formula & symmetry & system & theory & remark & result & lab value \\
\hline
w-BN & - & (11-20) surface plane, thickness t = 11.5 Å & HSE06@PBE & - & calculated band-gap energy 5.46 eV & bulk BN (phase not stated): band gap = 5.9 eV (298 K) \\
In5P2Sb3 & Imm2 & (100) surface, 6.6 Å film & PBEsol & - & calculated band-gap energy 0.28 eV & - \\
Mg3Zn3S5Se & P3m1 & Hg substituting for Zn (site 3 of 3), 1 in 9 & HSE06 & - & calculated largest Eg near the Fermi energy 2.548 eV; calculated E_LUMO − E_HOMO 2.548 eV & - \\
TaC & - & (11-20)-oriented film, thickness of about 11 Å, with substitution of the outermost C by P & PBEsol & - & mean nearest-neighbour (NN) spacing 2.249 angstrom; vertical height h between the lowest and highest atoms 10.08 angstrom; nearest-neighbor distance between a substituted site and the rest of the film 2.559 angstrom & - \\
Pt5Au3 & I4/mmm & - & AM05 & doubtful: it includes the strain energy of another functional's geometry & heat of formation 0.09 eV atom⁻¹ & - \\
LaAlGe & I4_1md & (110) surface plane, thickness t = 6.2 Å & MACE-MPA-0 (machine-learned potential) & - & surface energy per unit area 0.88 J/m2 & - \\
monoclinic WO3 & P21/c & Mo substituting for W (site 1 of 2), 1 in 8 & PBEsol & doubtful: the cells may differ in a second way, such as a distortion that only some of them made, so their differences needn't come from the stated change & calculated largest Eg near the Fermi energy 1.456 eV; calculated E_LUMO − E_HOMO 1.456 eV & undoped WO3 (monoclinic, P21/c): band gap = 2.61 eV (powder, UV-vis diffuse reflectance) \\
LiOH & - & neutral hydrogen vacancy in a sheet, relative to the pure elements, supercell of 24 atoms & PBE & - & defect formation energy 3.03 eV & - \\